C6H8NNaO5 (Ima2): theory against experiment

Volume. In the lab it is 10.38 Å³/atom (293 K, diffraction). Calculations give 9.96 Å³/atom with r2SCAN+rVV10.